Formula, Space group, System, Theory, Average volume per atom [Å³/atom], lab value
ZnPtO₂, "P4̄m2, #115", -, HSE06 hybrid DFT, 12.4, -
MgCu₂, "Fd3̄m, #227", -, r2SCAN meta-GGA, 14.0, volume = 14.42 Å³/atom (diffraction)
K₅InSe₄, "Pbca, #61", -, r2SCAN+rVV10, 36.9, -
barium cuprate, "Cmcm, #63", -, r2SCAN+U, 16.2, -
GeIrSe, "Pca2₁, #29", -, r2SCAN+rVV10, 17.9, -
Ga₂Al₅P₅S₃, "Pmc2₁, #26", -, r2SCANh, 21.1, -
InAl₂Sb₃, "Amm2, #38", -, r2SCAN+rVV10, 32.0, -
silicon carbide, "Pbca, #61", -, HSE06 hybrid DFT, 10.7, SiC (R3m): volume = 10.35 Å³/atom (diffraction)
HfZn₂, "P6₃/mmc, #194", -, DFT (PBEsol), 15.8, HfZn2 (Fd-3m): volume = 16.34 Å³/atom (diffraction)
lithiated spinel LiTiO₂, -, no spin, r2SCAN meta-GGA, 9.0, -
ScNb₃N₄, "Pm3̄m, #221", -, r2SCAN meta-GGA, 10.8, -
Ba₆Lu₂Ti₄O₁₇, "P6₃/mmc, #194", -, r2SCAN+U, 15.4, -
MgTiNbN₃, "P6₃mc, #186", -, r2SCAN meta-GGA, 10.0, -
LuScTe₂, "P3̄m1, #164", -, r2SCAN+rVV10, 26.3, -
NaTiOF₃, "Ama2, #40", -, r2SCANh, 13.2, -
Zn₂Sn₅As₈, "P4̄2m, #111", -, r2SCAN+rVV10, 26.2, -
Li₂NiSnO₄, "P2/m, #10", -, r2SCAN meta-GGA, 9.7, -
rock-salt lutetium monosulfide, -, -, r2SCAN meta-GGA, 19.4, volume = 18.85 Å³/atom (diffraction)
LiYCd₂Te₄, "P3m1, #156", -, r2SCAN+rVV10, 33.0, -
hexagonal barium titanium oxide, "P6₃/mmc, #194", -, r2SCAN meta-GGA, 13.2, "volume = 13.21 Å³/atom (296 K, diffraction)"
LiIn₂AsS₂, "I4̄m2, #119", -, HSE06 hybrid DFT, 24.6, -
tetragonal rubidium tantalate, -, -, r2SCAN meta-GGA, 13.3, RbTaO3 (C2/m): volume = 16.53 Å³/atom (diffraction)
YC7, C2/m, -, r2SCAN meta-GGA, 10.3, -
ZnBe2O3, Cmc21, -, r2SCAN meta-GGA, 8.2, -